DFT results

formula  symmetry  case  theory  remark  result  measured
Zr4In2AlGa  Cmmm  2 + 2 superlattice  PBEsol  doubtful: the k-mesh, or the interpolation on it, may be too coarse  density of states within about 0.4 eV of the Fermi energy 0.673 states/eV per atom  -
1T-NbS2  P-3m1  -  LDA (VWN)  -  density of states within about 0.4 eV of the Fermi energy 0.531 states/eV per atom  -
Zn$_{2}$Sn$_{2}$Ge$_{2}$P$_{2}$BiAs  P1  (2+2) SL  PBEsol  -  density of states within about 0.4 eV of the Fermi energy 0.235 states/eV per atom  -
Ta$_{4}$ReWCr$_{2}$  Pmm2  -  LDA  -  density of states within about 0.4 eV of the Fermi energy 0.738 states/eV per atom  -
RhAl$_{2}$Cu$_{2}$  P4/m  (1+1) SL  LDA+SOC  -  density of states within about 0.4 eV of the Fermi energy 0.382 states/eV per atom  -
La2CoNiCu2Si4  P21/m  2 + 2 superlattice  r2SCAN  -  density of states within about 0.4 eV of the Fermi energy 0.483 states/eV per atom  -
TiCu$_{5}$  Cmmm  -  BEEF-vdW  -  density of states within about 0.4 eV of the Fermi energy 0.761 states/eV per atom  -
BaPt$_{2}$CuAgAu  Cccm  (1+1) SL  HSE06  -  density of states within about 0.4 eV of the Fermi energy 0.255 states/eV per atom  -
AgCuAuI$_{2}$Br$_{2}$  C2  (1+1) SL  PBEsol  -  density of states within about 0.4 eV of the Fermi energy 0.726 states/eV per atom  -
TiNbAl2  P4/mmm  1 + 1 superlattice  r2SCAN  -  density of states within about 0.4 eV of the Fermi energy 0.631 states/eV per atom; modulus of rigidity (Hill average) 74.05 GPa; E$_{Hill}$ 188.2 GPa; elastic stiffness c11 272.7 GPa; elastic stiffness c12 51.52 GPa; elastic stiffness c13 93.90 GPa  -
LaCo$_{2}$BC  I4mm  -  r2SCAN  -  density of states within about 0.4 eV of the Fermi energy 0.404 states/eV per atom  -
1T-VSeS  P3m1  1 + 1 superlattice  r²SCAN+D3(BJ)  -  density of states within about 0.4 eV of the Fermi energy 0.649 states/eV per atom  -
GdAlGa  P6/mmm  (1+1) SL  r²SCAN+SOC  -  density of states within about 0.4 eV of the Fermi energy 0.420 states/eV per atom; maximum spin magnetic moment on a single atom 6.856 μ_B; largest orbital moment magnitude on any atom 0.017 μ_B  -
Nb$_{3}$Te  Pm$\bar{3}$n  -  LDA  -  density of states within about 0.4 eV of the Fermi energy 0.538 states/eV per atom  -
TaNbCrMoC$_{2}$  P3m1  (1+1) SL  PBEsol  -  density of states within about 0.4 eV of the Fermi energy 0.454 states/eV per atom  -
InSnBi  P3m1  -  PBEsol  -  density of states within about 0.4 eV of the Fermi energy 0.521 states/eV per atom  -
Sc$_{4}$Co$_{3}$Ga  P4/mmm  -  SOGGA11  -  density of states within about 0.4 eV of the Fermi energy 0.607 states/eV per atom; spin polarisation of the electronic states near the Fermi level 9.32 %; maximum spin magnetic moment on a single atom 0.558 μ_B  -
LaYPt$_{4}$Ga$_{4}$  P4/nmm  (2+2) SL  r2SCAN  -  density of states within about 0.4 eV of the Fermi energy 0.533 states/eV per atom  -
AgInSTe  R3m  -  PBEsol  -  density of states within about 0.4 eV of the Fermi energy 0.342 states/eV per atom  -
Hf2C  P-3m1  -  HSE06  -  density of states within about 0.4 eV of the Fermi energy 0.497 states/eV per atom  -
AlB2-type CrB2  P6/mmm  -  HSE06  -  density of states within about 0.4 eV of the Fermi energy 0.178 states/eV per atom; spin polarisation of the electronic states near the Fermi level 29.56 %; maximum spin magnetic moment on a single atom 2.235 μ_B  ordered moment 0.5 μB (hexagonal C32 (AlB2-type), single crystal, for Cr, neutron scattering)
Cu$_{3}$Ni$_{3}$Sn$_{2}$  P$\bar{6}$m2  (1+1) SL  SCAN+rVV10  -  density of states within about 0.4 eV of the Fermi energy 0.514 states/eV per atom  -
Ti$_{4}$ZnRh  P4/nmm  (2+2) SL  LDA  -  density of states within about 0.4 eV of the Fermi energy 0.779 states/eV per atom  -
SrFeO$_{2}$  Cmcm  -  PBEsol  -  density of states within about 0.4 eV of the Fermi energy 0.551 states/eV per atom; spin polarisation of the electronic states near the Fermi level -70.61 %; maximum spin magnetic moment on a single atom 2.360 μ_B  SrFeO2 (P4/mmm): ordered moment 3.6 μB (for Fe, at 10 K, by neutron diffraction, on a powder)
Nb$_{2}$MoCu  P4/mmm  -  BEEF-vdW  -  density of states within about 0.4 eV of the Fermi energy 0.804 states/eV per atom  -
IrCo$_{2}$Ni$_{2}$  P4/m  (1+1) SL  WC  -  density of states within about 0.4 eV of the Fermi energy 1.461 states/eV per atom; spin polarisation of the electronic states near the Fermi level -19.83 %; maximum spin magnetic moment on a single atom 1.486 μ_B  -
L12 NbCo$_{3}$  Pm$\bar{3}$m  -  HLE17  -  density of states within about 0.4 eV of the Fermi energy 1.020 states/eV per atom  -
Ga$_{2}$AlInO$_{4}$  R$\bar{3}$m  (2+2) SL  mBEEF  -  density of states within about 0.4 eV of the Fermi energy 0.073 states/eV per atom  -
Cu$_{3}$Ni$_{3}$Li$_{2}$  R$\bar{3}$m  (2+2) SL  r2SCAN  -  density of states within about 0.4 eV of the Fermi energy 0.628 states/eV per atom; spin polarisation of the electronic states near the Fermi level -47.41 %; maximum spin magnetic moment on a single atom 0.493 μ_B  -
Ti3Ni  Pm-3n  -  TPSS  -  density of states within about 0.4 eV of the Fermi energy 1.331 states/eV per atom  -
Ti$_{4}$WRu$_{3}$  P4/mmm  -  HSE06  -  density of states within about 0.4 eV of the Fermi energy 0.393 states/eV per atom; modulus of rigidity (Hill average) 110.1 GPa; E$_{Hill}$ 285.2 GPa; elastic stiffness c11 407.7 GPa; elastic stiffness c12 165.7 GPa; elastic stiffness c13 136.6 GPa  -
SnBiSe$_{3}$  P2$_{1}$/m  -  rSCAN  -  density of states within about 0.4 eV of the Fermi energy 0.388 states/eV per atom  -